Simulation summary

Within MACE-MPA-0+D3(BJ) (machine-learned potential), Na2UO3 (space group C2/m) is found to have an E$_{form}$ of -2.56 eV atom⁻¹.
Within DFT-PBEsol, Fe$_5$Co$_2$Sn (space group I4/mmm, No. 139) (remark: without LO-TO splitting) is found to have a top zone-centre optical mode of 292 cm-1.
CdPb$_2$Br$_6$ (space group R-3m, No. 166) was studied in rVV10, where its electron effective mass m* equals 0.38 mₑ.
Cs2AgCuTe2 (space group P-6m2) was studied in SevenNet-0 (machine-learned potential), where its bulk modulus B equals 19 GPa.
Within BEEF-vdW, Ta$_3$Ge (space group I-4, No. 82) ((001) plane strained biaxially by +3%, remaining dimensions unchanged) is found to have a mean density of states in a window of roughly ±0.4 eV centred on E$_F$ of 0.675 states/eV per atom.
Within r2SCAN+rVV10, the strontium manganese tungsten oxide Sr2MnWO6 (space group P21/c) (+0.8% (100) biaxial strain) (remark: not the ground state) is found to have a net magnetization of 0.50 μB/atom.
Within PET-OMat-S (machine-learned potential), CoPt6Al (space group P4/mmm) is found to have a C$_{44}$ of 93.20 GPa, a Hill-averaged Poisson ratio of 0.345, a longitudinal wave velocity of the polycrystalline aggregate of 4.223 km s⁻¹, a polycrystalline transverse sound velocity of 2.056 km s⁻¹ and a Debye characteristic temperature from elastic data of 279.8 K.
NiAgCu$_2$ (space group P2/m, No. 10) (+2% isotropic strain within the (100) plane) was studied in DFT (r2SCAN), where its unit cell dimension a equals 4.419 angstrom, its b-axis lattice constant equals 2.721 angstrom, its length of lattice vector c equals 4.583 angstrom, its calculated density equals 9.376 g/cc, its mean nearest-neighbour (NN) spacing equals 2.594 angstrom and its shortest Ni–neighbor distance in the first coordination shell equals 2.594 angstrom.
CrVNbN$_3$ (space group I4mm, No. 107) was studied in hybrid DFT (HSE06) (remark: doubtful: it includes the strain energy of another functional's geometry), where its E$_{form}$ equals -1.01 eV atom⁻¹.
In$_4$GaAs$_3$Bi$_2$ (space group Imm2, No. 44) was studied in MACE-MPA-0 (machine-learned potential) (remark: without LO-TO splitting), where its top zone-centre optical mode equals 148 cm-1.
K$_8$NaLi$_3$As$_4$ (space group Imm2, No. 44) (lattice fixed to that of K$_8$NaLi$_3$P$_4$) was studied in hybrid DFT (HSE06), where its computed band gap equals 1.05 eV.
HfN (hafnium nitride) (space group P6$_3$/mmc, No. 194) was studied in DFT-PBEsol, where its volume per atom equals 11.3 Å³/atom. Measurements on HfN (Fm-3m) find a volume of 11.53 Å³/atom (diffraction).
Within MACE-MPA-0 (machine-learned potential), Ba3SSe2 (space group P-3m1) (+2% biaxial strain in the (11-20) plane) is found to have a volume per atom of 36.9 Å³/atom.
Within PBEsol+D3(BJ), cubic perovskite lithium barium hydride (remark: without LO-TO splitting) is found to have a top zone-centre optical mode of 959 cm-1.
Within N12, AgCuIn$_2$S$_4$ (space group I-42m, No. 121) (remark: without LO-TO splitting) is found to have a top zone-centre optical mode of 325 cm-1.
Within HSE12, TiAg$_2$Al (space group P4/mmm, No. 123) is found to have a C$_{44}$ of 71.81 GPa, a largest local spin magnetic moment μ$_{spin}$ of 1.188 μ_B, a Hill-averaged Poisson ratio of 0.333, a longitudinal wave velocity of the polycrystalline aggregate of 4.652 km s⁻¹, a polycrystalline transverse sound velocity of 2.327 km s⁻¹ and a Debye characteristic temperature from elastic data of 303.2 K.
Within hybrid DFT (HSE06), CuInSeS (space group P-4, No. 81) is found to have a computed min. direct gap of 0.984 eV. As measured, CuInSeS (I-42d) has a band gap of 1.25 eV (powder, diffuse reflectance).
Within PBEsol+DMFT, PdPbI$_6$ (space group R-3m, No. 166) (+0.75% isotropic strain within the (0001) plane) is found to have a maximum long-time d-shell magnetic moment in the paramagnetic phase of 0.030 μ_B, a largest instantaneous d-shell magnetic moment of 0.797 μ_B and a quasi-particle mass in units of the bare band mass of 1.006.
C$_2$CuN$_2$Se$_2$ (space group C2/m, No. 12) (at a pressure of 1 GPa) was studied in rVV10 (remark: doubtful), where its mean density of states in a window of roughly ±0.2 eV centred on E$_F$ equals 0.369 states/eV per atom and its largest local spin magnetic moment μ$_{spin}$ equals 0.000 μ_B.
chalcopyrite silver gallium sulfide (space group I-42d, No. 122) (+1.6% isotropic strain within the (110) plane) was studied in DFT (r2SCAN), where its electron effective mass m* equals 0.17 mₑ.
Within DFT (r2SCAN), Zn$_2$AlNS$_2$ (space group Cmc2$_1$, No. 36) is found to have a directionally averaged hole effective mass (harmonic mean) of 0.593 mₑ.
Ir$_5$Ni$_2$Ge$_4$ (space group P3m1, No. 156) was studied in DFT (r2SCAN), where its mean density of states in a window of roughly ±0.4 eV centred on E$_F$ equals 0.538 states/eV per atom.
Within DFT-PBEsol, HfRuNiSi$_2$ (space group Cccm, No. 66) is found to have a volume per atom of 14.2 Å³/atom.
Within HSE06+BSE, PbZrO$_3$ (lead zirconate) (space group R-3c, No. 167) is found to have a 589 nm refractive index with excitonic contributions included of 2.725. Experimentally, PbZrO3 (Pbam) has a refractive index of 2.2 (at 589 nm, greatest principal value).
C$_4$H$_8$N$_{10}$O$_8$ (space group P-1, No. 2) (at a pressure of 6 GPa) was studied in HSE06+D3(BJ) (remark: doubtful), where its electron effective mass m* equals 3.44 mₑ.
LiMnC$_2$O$_6$ (space group R-3, No. 148) was studied in PBEsol+SOC, where its largest local spin magnetic moment μ$_{spin}$ equals 3.688 μ_B and its largest orbital moment magnitude on any atom equals 0.016 μ_B.
C8H6As2O2Te4 (space group P-1) (at 1.5 GPa) was studied in HSE06+D3(BJ), where its mean density of states in a window of roughly ±0.4 eV centred on E$_F$ equals 0.075 states/eV per atom.
NbReS$_4$ (space group R3m, No. 160) was studied in rev-vdW-DF2, where its volume per atom equals 18.0 Å³/atom.
Within DFT (LDA), In$_4$Sn$_4$Bi$_3$Sb (space group P-43m, No. 215) (at a pressure of 2 GPa) (remark: doubtful) is found to have a mean density of states in a window of roughly ±0.4 eV centred on E$_F$ of 0.312 states/eV per atom.
PtVMoTe6 (space group Cm) was studied in MS2 (remark: doubtful: it includes the strain energy of another functional's geometry), where its E$_{form}$ equals -0.36 eV atom⁻¹.
CoMo11 (space group Immm) was studied in EAM (force field), where its frequency of the lowest Γ-point optical mode (negative values denote imaginary frequencies) equals 130.6 cm-1.
C13H11Br2N2Sb (space group Cm) was studied in DFT (LDA) (remark: doubtful), where its directionally averaged hole effective mass (harmonic mean) equals 5.067 mₑ.